Ag$_3$F$_{18}$Sb$_2$ (space group P2$_1$/c) was studied in DFT-HSE06, where its calculated direct gap E$_g$^dir equals 2.47 eV and its calculated band gap including spin-orbit coupling equals 2.44 eV.

Within DFT-HSE06, NiO$_8$Tc$_2$ (space group P$\bar{3}$m1) is found to have a calculated direct gap E$_g$^dir of 4.21 eV.

C$_{10}$H$_{16}$N$_2$O$_7$ (space group P1) was studied in DFT-HSE06, where its calculated direct gap E$_g$^dir equals 4.14 eV and its calculated band gap including spin-orbit coupling equals 4.14 eV.

NaPb2LaS4 (space group I4/mmm) was studied in DFT-HSE06, where its calculated direct gap E$_g$^dir equals 1.37 eV, its calculated band gap including spin-orbit coupling equals 0.64 eV and its calculated direct gap E$_g$,dir with spin-orbit coupling included equals 0.64 eV.

Within DFT-HSE06, AcLaNa$_2$Se$_4$ (space group P2/m) is found to have a calculated direct gap E$_g$^dir of 2.94 eV, a calculated band gap including spin-orbit coupling of 2.81 eV and a calculated direct gap E$_g$,dir with spin-orbit coupling included of 2.84 eV.

Within DFT-HSE06, AgBr$_6$K$_2$La (space group P2$_1$/c) is found to have a calculated direct gap E$_g$^dir of 4.65 eV and a calculated band gap including spin-orbit coupling of 4.39 eV.

Br$_6$Hg$_7$P$_4$ (space group P2$_1$/c) was studied in DFT-HSE06, where its calculated direct gap E$_g$^dir equals 2.58 eV, its calculated band gap including spin-orbit coupling equals 2.41 eV and its calculated direct gap E$_g$,dir with spin-orbit coupling included equals 2.55 eV.

Within DFT-HSE06, Ce3CrN6 (space group Cmc21) is found to have a calculated direct gap E$_g$^dir of 2.37 eV and a calculated band gap including spin-orbit coupling of 2.27 eV.

Ba$_2$CaN$_4$W (space group Pbca) was studied in DFT-r2SCAN, where its calculated direct gap E$_g$^dir equals 2.82 eV and its calculated band gap including spin-orbit coupling equals 2.79 eV.

Within r2SCAN+rVV10, C$_{10}$H$_9$F$_3$N$_2$O (space group P2$_1$) is found to have a calculated direct gap E$_g$^dir of 3.05 eV.

As$_4$FeSi$_4$ (space group P1) was studied in DFT-HSE06, where its calculated direct gap E$_g$^dir equals 1.87 eV and its calculated band gap including spin-orbit coupling equals 1.72 eV.

Within DFT-HSE06, Eu$_2$N$_3$Ta (space group Cmc2$_1$) is found to have a calculated direct gap E$_g$^dir of 1.23 eV.

Within DFT-HSE06, ferroelectric orthorhombic HfO$_2$ is found to have a calculated direct gap E$_g$^dir of 6.33 eV, a calculated band gap including spin-orbit coupling of 6.05 eV and a calculated direct gap E$_g$,dir with spin-orbit coupling included of 6.32 eV. Measurements on HfO2 (monoclinic, P21/c) find a band gap of 5.54 eV (single crystal, optical measurement quoted from earlier work). Measurements on HfO2 (phase not stated) find a smallest direct gap of 5.9 eV.

Within r2SCAN+rVV10, CuLa$_2$S$_4$Tl (space group Cmcm) is found to have a calculated direct gap E$_g$^dir of 1.38 eV and a calculated band gap including spin-orbit coupling of 1.17 eV.

Within DFT-HSE06, CsF$_6$LiTh (space group P312) is found to have a calculated direct gap E$_g$^dir of 8.40 eV, a calculated band gap including spin-orbit coupling of 7.94 eV and a calculated direct gap E$_g$,dir with spin-orbit coupling included of 8.22 eV.

Within DFT-HSE06, F$_{12}$Pd$_4$Sr (space group Im$\bar{3}$) is found to have a calculated direct gap E$_g$^dir of 0.49 eV.

AlCNSi (space group P3m1) was studied in GW (G0W0 from r2SCAN), where its calculated direct gap E$_g$^dir equals 5.83 eV, its Z$_{VBM}$ equals 0.80 and its quasiparticle residue at the bottom of the conduction band equals 0.84.

HfLi$_4$O$_6$Rh (space group C2) was studied in DFT-r2SCAN, where its calculated direct gap E$_g$^dir equals 0.32 eV and its calculated band gap including spin-orbit coupling equals 0.26 eV.

Li$_2$Mo$_4$O$_{13}$ (space group P$\bar{1}$) was studied in DFT-HSE06, where its calculated direct gap E$_g$^dir equals 3.59 eV and its calculated band gap including spin-orbit coupling equals 3.57 eV.

Within DFT-HSE06, AcKO$_3$Pd (space group C2/m) is found to have a calculated direct gap E$_g$^dir of 2.46 eV, a calculated band gap including spin-orbit coupling of 1.97 eV and a calculated direct gap E$_g$,dir with spin-orbit coupling included of 2.45 eV.

C$_4$Ca$_2$Ni (space group Ibam) was studied in DFT-HSE06, where its calculated direct gap E$_g$^dir equals 0.67 eV, its calculated band gap including spin-orbit coupling equals 0.64 eV and its calculated direct gap E$_g$,dir with spin-orbit coupling included equals 0.67 eV.

Within DFT-HSE06, La$_2$O$_5$PdRa (space group P4/mbm) is found to have a calculated direct gap E$_g$^dir of 4.24 eV, a calculated band gap including spin-orbit coupling of 4.18 eV and a calculated direct gap E$_g$,dir with spin-orbit coupling included of 4.22 eV.

Within DFT-HSE06, Cs3Sm3ZrS8 (space group R-3m) (remark: 4f levels left out) is found to have a calculated direct gap E$_g$^dir of 2.65 eV.

Within DFT-HSE06, CdTe$_3$Zn$_2$ (space group Cc) is found to have a calculated direct gap E$_g$^dir of 2.01 eV, a calculated band gap including spin-orbit coupling of 1.71 eV and a calculated direct gap E$_g$,dir with spin-orbit coupling included of 1.71 eV.

CuGaRhTa (space group F$\bar{4}$3m) was studied in DFT-HSE06, where its calculated direct gap E$_g$^dir equals 1.48 eV, its calculated band gap including spin-orbit coupling equals 0.34 eV and its calculated direct gap E$_g$,dir with spin-orbit coupling included equals 1.37 eV.

Within DFT-HSE06, AlCoFeO$_4$ (space group P4$_1$) is found to have a calculated direct gap E$_g$^dir of 2.55 eV.

Al$_2$Ge$_2$O$_7$ (space group C2/m) was studied in DFT-HSE06, where its calculated direct gap E$_g$^dir equals 5.75 eV and its calculated band gap including spin-orbit coupling equals 5.70 eV.

F$_4$MgSn (space group Cmc2$_1$) was studied in DFT-HSE06, where its calculated direct gap E$_g$^dir equals 5.84 eV, its calculated band gap including spin-orbit coupling equals 5.59 eV and its calculated direct gap E$_g$,dir with spin-orbit coupling included equals 5.81 eV.

Within DFT-r2SCAN, F$_8$Na$_3$Ta (space group C2/c) is found to have a calculated direct gap E$_g$^dir of 5.70 eV and a calculated band gap including spin-orbit coupling of 5.64 eV.

Within DFT-HSE06, Br$_8$CuGa$_2$Tl (space group P$\bar{3}$) is found to have a calculated direct gap E$_g$^dir of 3.19 eV, a calculated band gap including spin-orbit coupling of 3.15 eV and a calculated direct gap E$_g$,dir with spin-orbit coupling included of 3.15 eV.

CdO$_6$PaTa (space group P$\bar{3}$1c) was studied in DFT-HSE06, where its calculated direct gap E$_g$^dir equals 4.86 eV, its calculated band gap including spin-orbit coupling equals 4.74 eV and its calculated direct gap E$_g$,dir with spin-orbit coupling included equals 4.74 eV.

Within GW (G0W0 from r2SCAN), Ca4N2S (space group Cmcm) is found to have a calculated direct gap E$_g$^dir of 2.22 eV, a Z$_{VBM}$ of 0.72 and a quasiparticle residue at the bottom of the conduction band of 0.78.